Computed values

Experimentally, NaMgF3 (Pnma) has a volume of 11.28 Å³/atom (diffraction). When NaMgF3 (Pnma) is calculated with PET-OMat-S (machine-learned potential), the volume is 11.7 Å³ per atom.
When the (100) facet of CoHfNiSi2 (I-4m2) (7.5 Å thick) is calculated with RPBE, the work function is 4.06 eV.
When SrZn2Si2 (Imm2) is calculated with MACE-MPA-0 (machine-learned potential), the shear modulus (Hill average) is 23.48 GPa and the Young's modulus (Hill average) is 61.96 GPa.
When the (0001) surface of Al2S3 (R-3c) (10.9 Å film) is calculated with DFT (r2SCAN), the electron affinity is 5.58 eV.
We ran DFT-PBEsol on the (001) facet of CoGeRuSi (P21) (9.4 Å thick) and found that its surface energy is 2.13 J/m².
When a 2D sheet of S3Sb4Se3 (Pmc21) (2-layer slab) is calculated with PBE+D3(BJ) (remark: doubtful), the ionization energy is 5.05 eV.
When the (100) facet of GeNiPtSi (Pmn21) (3.6 Å thick) is calculated with DFT-PBE, the work function is 4.82 eV.
We ran DFT (LDA) on a (010) film of CaF2 (about 8 Å thick) and found that its ionization energy is 8.32 eV.